Calculated properties

With optB86b-vdW, we obtain for CoNiCuSn$_2$ in P3m1 ((11-20) biaxial strain, ε = +2%) a computed band gap of 0.00 eV. With RS-DDH, we obtain for In$_3$GaS$_4$ in R3m a computed band gap of 1.85 eV. With r2SCAN, we obtain for IrRh3 in Cmmm a computed band gap of 0.00 eV. Calculations on VS2IBr in P-1 (on the lattice of NbS2IBr) with LDA yield a computed band gap of 0.72 eV. Calculations on Tl$_2$ICl in Amm2 (under biaxial strain of +1% in the (001) plane, other dimensions fixed) with r2SCAN+rVV10 yield a computed band gap of 2.01 eV. With DD-r2SCANH, we obtain for BaGeAs$_2$O$_8$ in C2/m ((001) biaxial strain, ε = -0.5%) a computed band gap of 7.10 eV. Calculations on Ca$_3$HfZr$_2$N$_6$ in C2/m with HSE06 yield a computed band gap of 1.41 eV. Calculations on HgGeS in P3m1 ((0001) biaxial strain, ε = -2.4%) with SCAN yield a computed band gap of 0.77 eV. With r2SCAN, we obtain for HfZrMo2Si2 in Cm a computed band gap of 0.00 eV. With WC, we obtain for GaB$_2$P$_3$ in Imm2 a computed band gap of 0.37 eV. Calculations on Mn$_6$MoW$_2$ in Fmmm with PBEsol+DMFT yield a computed band gap of 0.00 eV. Calculations on Mn$_4$S$_3$Te in Cm (using the Cd$_4$S$_3$Te cell parameters) with HSE06 yield a computed band gap of 1.31 eV. With HSE06, we obtain for Ag$_2$CuIn in Imm2 a computed band gap of 0.00 eV. Calculations on alpha-Zn$_2$V$_2$O$_7$ (-1.5% strain along [001], no Poisson relaxation) with HSE06 yield a computed band gap of 4.22 eV. Calculations on SrMgCu2Ge2 in P-3m1 (on the lattice of SrMgZn2Ge2) with HSE06 yield a computed band gap of 0.00 eV. With AM05, we obtain for Ba$_2$F$_2$ClBr in P4mm a computed band gap of 5.14 eV. With LAK, we obtain for HfRuCoAl in F-43m (using the HfRuIrAl cell parameters) (remark: doubtful: the cells may be in different spin or electronic states, so their differences needn't come from the stated change) a computed band gap of 0.00 eV. With HSE06, we obtain for Cs$_2$Be$_2$Br$_3$Cl$_3$ in P1 a computed band gap of 6.33 eV. Calculations on CdSrO2 in P3121, no. 152 (in the SrZnO2 lattice) with HSE06 yield a computed band gap of 3.14 eV. Calculations on hexagonal BaBr$_2$ (uniaxial strain ε = -3% along [1-100]) with PBE0 yield a computed band gap of 5.73 eV. With HSE06+D3(BJ), we obtain for ilmenite-type MgGeO$_3$ in R-3 a computed band gap of 5.62 eV. Experiment gives MgGeO3 (Pbca) an optical gap of 5.68 eV (polycrystal, 295 K, diffuse reflectance). Calculations on YAsO$_3$ in R3m (using the InAsO$_3$ cell parameters) with HSE06 yield a computed band gap of 5.62 eV. With HSE06, we obtain for YAlSi in Cmcm a computed band gap of 0.00 eV. Calculations on Co$_2$Al$_2$Ge in P-3m1 with HISS yield a computed band gap of 0.00 eV.